1. half-Heusler ScPtSb in F-43m: GW (G0W0@PBEsol) calculated direct band gap 0.915 eV
2. Al2 In1 P2 Sb1 in I-4m2: PBEsol directionally averaged hole effective mass (harmonic mean) 0.207 m₀, Hill shear modulus 34.81 GPa, E_VRH 89.07 GPa, elastic stiffness constant C11 121.8 GPa, elastic stiffness constant C12 28.96 GPa
3. Heusler ScAg2In: PBEsol elastic stiffness constant C44 66.98 GPa, Hill-averaged Poisson ratio 0.363
4. Ca1 Mg1 O6 Si2 in R-3: PBE (remark: doubtful) directionally averaged hole effective mass (harmonic mean) 5.114 m₀
5. ordered Nb0.5Ta0.5Mo in Fm-3m: LAK calculated energy gap 0.00 eV
6. Rh3Ni in P-6m2: PET-OMAD-S (machine-learned potential) Hill shear modulus 114.2 GPa, E_VRH 300.8 GPa, elastic stiffness constant C11 468.6 GPa, elastic stiffness constant C12 168.7 GPa, elastic stiffness constant C13 188.1 GPa, elastic stiffness constant C33 428.3 GPa
7. berndtite (SnS2) in P-3m1, under biaxial strain of +1.6% in the (0001) plane, other dimensions fixed: GW (G0W0@PBE) calculated direct band gap 2.103 eV [measured: unstrained SnS2 (CdI2 type, P-3m1): smallest direct gap 2.88 eV (single crystal, forbidden direct transitions, optical absorption)]
8. half-Heusler LiMgP in F-43m: PBEsol calculated energy gap 1.40 eV [measured: band gap 2.43 eV (optical)]
9. B1 ScAs, under biaxial strain of +2.4% in the (001) plane, other dimensions fixed: PBEsol average nearest-neighbor distance ⟨dNN⟩ 2.705 Å, shortest As nearest-neighbour distance 2.705 Å, largest As–ligand distance in the first coordination shell 2.770 Å
10. As1 B1 Ga1 N1 in P-6m2, biaxially strained by -0.5% in the (0001) plane: PET-OMAD-S+D3(BJ) (machine-learned potential) atomic volume 15.0 Å^3/atom
11. rhombohedral LaAlO3 in R-3c, at 9 GPa: PBEsol (remark: doubtful: the differences between the cells may be largely numerical noise or rounding) elastic stiffness constant C11 261.4 GPa, elastic stiffness constant C12 303.9 GPa, elastic stiffness constant C44 87.34 GPa [measured: LaAlO3 (R-3c) at ambient pressure: C11 337 GPa (Brillouin scattering and ultrasound), C12 151 GPa (Brillouin scattering and ultrasound), C44 121 GPa (Brillouin scattering and ultrasound)]
12. CsCl-type TaMo: PBE atomic volume 16.8 Å^3/atom